Computed values

TiPd₅Te (titanium palladium telluride) in P4/mmm by r²SCAN => calculated band-gap energy 0.0 eV
AlLiSi₃O₈ in P1̄ by r²SCAN => calculated band-gap energy 6.1 eV
Cu₃TaTe₄ (copper tantalum telluride) in P3m1 by HSE06 => calculated band-gap energy 0.0 eV
Ni3Cu in Pm-3m by r²SCAN => calculated band-gap energy 0.0 eV
intermetallic CoGa₄ in R3̄m by r²SCAN => calculated band-gap energy 0.0 eV
cubic spinel Rh₂NiO₄ by r2SCAN+U => calculated band-gap energy 1.2 eV
Bi₄O₇ (bismuth oxide) in P1̄ by DD-r2SCANH with spin-orbit coupling => calculated band-gap energy 2.7 eV; vs lab value: band gap 1.82 eV (powder, UV-vis diffuse reflectance)
elpasolite ScNaCs₂Br₆ by HSE06 => calculated band-gap energy 4.5 eV